{"formula": "ZnSnO3 (zinc tin trioxide)", "sg": "C2/m, no. 12", "case": "substitutional N on the O site (N_O) (next to 2 Sn and 1 Zn), N doping level: 16.7%", "xc": "HSE06@PBE", "remark": "doubtful", "calculated widest DOS gap near the Fermi level EF [eV]": 1.419, "measured": "undoped ZnSnO3 (R-3): band gap 3.7 eV (powder, optical absorption)"}
{"formula": "ordered Sn0.5Ge0.5O2", "sg": "Cmmm, no. 65", "case": "substitutional vanadium on the Sn site, site fraction 1/4", "xc": "HSE06", "remark": "doubtful", "calculated widest DOS gap near the Fermi level EF [eV]": 3.087}
{"formula": "Ca3GeO", "sg": "Imma", "xc": "HSE06@PBE", "calculated widest DOS gap near the Fermi level EF [eV]": 0.768, "calculated E_LUMO − E_HOMO [eV]": 0.768, "measured": "band gap 0.8 eV (powder, diffuse reflectance)"}
{"formula": "SnSSe", "sg": "C2/m, no. 12", "case": "substitutional Nb on the Sn site (Nb_Sn) (next to 2 S and 4 Se), Nb doping level: 12.5%", "xc": "HSE06", "remark": "doubtful: a missing or small moment may come from starting with too little spin, or none", "calculated widest DOS gap near the Fermi level EF [eV]": 0.293, "calculated E_LUMO − E_HOMO [eV]": 0.000, "total magnetization of the cell [Bohr magnetons]": 0.000, "maximum atom-resolved spin moment [Bohr magnetons]": 0.000, "measured": "SnSSe (alloy, P-3m1): band gap 1.59 eV (nanostructure, diffuse reflectance)"}